anatase TiO2, [001] axis strained uniaxially by +2.4%
functional: PBEsol
unit-cell edge length a: 3.746 Å
cell length c: 9.781 Å
mass density: 3.865 g/cc
average distance from each atom to its closest neighbor: 1.925 Å
min. O–1NN distance: 1.925 Å
distance from O to its farthest first-shell neighbor: 2.003 Å
measured: unstrained TiO2 (I41/amd): a = 3.787, c = 9.547 Å (powder X-ray diffraction); unstrained TiO2 (anatase, I41/amd): density 3.9 g/cm³

monoclinic CoPdSi2 [P2_1], +1% (100) biaxial strain
functional: r2SCAN
DOS within ~0.2 eV of E_F: 0.405 states/eV per atom
E(ε) − E(0): 1.649 meV/atom
average in-plane stress (tensile positive): 2.175 GPa